Crystal  Symmetry  System  Method  Remark  Highest zone-center phonon [cm-1]  experiment
MgAs2O6  P-31m, no. 162  -2.4% axial strain along [11-20] at fixed cross-section  DFT-PBEsol  without LO-TO splitting  745  -
K2SeCl4  I4/mmm, no. 139  at the lattice parameters of K2TeCl4  SevenNet-l3i5 (machine-learned potential)  without LO-TO splitting  248  -
Ti2Ru4NiAl3  P4mm, no. 99  -  DFT-PBEsol  without LO-TO splitting  382  -
KSnH  Ama2, no. 40  -3% biaxial strain in (001), no Poisson relaxation  DFT-r2SCAN  without LO-TO splitting  1557  -
cesium hexafluoroiodate(V)  R-3, no. 148  -  DFT-PBEsol  without LO-TO splitting  557  -
Sr3Bi2  P-3m1  -  HSE12s  without LO-TO splitting  121  -
BSCl  P21/m  -  DFT (LDA)  without LO-TO splitting  932  -
LuTaN2O  Fmm2, no. 42  -  DFT-PBEsol  without LO-TO splitting  944  -
V2Ni3  I4/mmm, no. 139  -  DFT-PBEsol  without LO-TO splitting  304  -
gamma-silicon nitride  Fd-3m, no. 227  shear strain of +3.6% between the [001] and [110] directions  r2SCAN+D3(BJ)  without LO-TO splitting  999  unstrained Si3N4 (beta, P63/m): highest zone-centre phonon = 1045 cm⁻¹ (ceramic, 300 K, micro-Raman)
GeSb2S2Te2  R3m, no. 160  shear strain of +2.4% between the [11-20] and [0001] directions  rVV10  without LO-TO splitting  232  -
AuSeO3  P21/m  -  MACE-MPA-0 (machine-learned potential)  doubtful: it relaxed to a cell whose proportions differ from the given one's by over 8%; without LO-TO splitting  706  -